First-principles data

GeTiTe3, I on the Te site (ITe) in a sheet, 1 in 24
functional: DFT-HSE06
remark: doubtful: the cells may be in different spin or electronic states, so their differences needn't come from the stated change
N(E) within ~0.4 eV of E_F: 0.269 states/eV per atom

(1 0 0) B-type lutetium oxide surface, 17.9 Å film
functional: HISS
calculated VBM–CBM gap: 5.46 eV
lab value: bulk Lu2O3 (cubic, Ia-3): band gap = 5.8 eV

Sr2Ir, (110) film, about 8 Å thick, with Rh for the outermost Ir
functional: DFT-HSE06
calculated VBM–CBM gap: 0.00 eV

(1 0 0) ordered Mg0.8Zn0.2Se surface (I-4m2, tetragonal), 8.3 Å film
functional: BLYP
ionization potential (IP): 5.87 eV

Ge3C2 (I-4m2, tetragonal), neutral Ge vacancy defect (VGe) (site 1 of 4), 50-atom cell
functional: DFT-PBEsol
N(E) within ~0.4 eV of E_F: 0.174 states/eV per atom

Nb3WSeTe7 (Cm, monoclinic), As on the Se site (AsSe), 1 in 4
functional: r²SCAN+rVV10
remark: doubtful: the cells may differ in a second way, such as a distortion that only some of them made, so their differences needn't come from the stated change
substitution energy: 1.01 eV

AuAg5 (P-62m, hexagonal), Pd on the Ag site (PdAg) (next to 9 Ag and 3 Au), 1 in 30
functional: PET-OMat-S (machine-learned potential)
substitution energy: -0.20 eV

(3 1 1) Mn3Ge surface (Pm-3m, cubic), 5.4 Å film
functional: DFT-HSE06
remark: doubtful
work function φ: 3.94 eV

cadmium telluride (P42/mnm, tetragonal)
functional: DFT-PBEsol
volume per atom: 36.0 Å^3/atom
lab value: CdTe (F-43m): volume = 34.01 Å³/atom (diffraction)

IrNiSe4 (C2/m), Cl substituting for Se (next to 2 Ir and 1 Ni), 1 in 24
functional: HSE03
N(E) within ~0.4 eV of E_F: 0.303 states/eV per atom

Ru4IrNiAl6 (P4mm, tetragonal), neutral Al vacancy defect (VAl) (site 5 of 6), 48-atom cell, from the pure elements
functional: r²SCAN+SOC
remark: doubtful: it includes the strain energy of another functional's geometry
formation energy E_f: 4.72 eV

AuAgBiSe3 (P21/m, monoclinic)
functional: vdW-DF
calculated VBM–CBM gap: 0.00 eV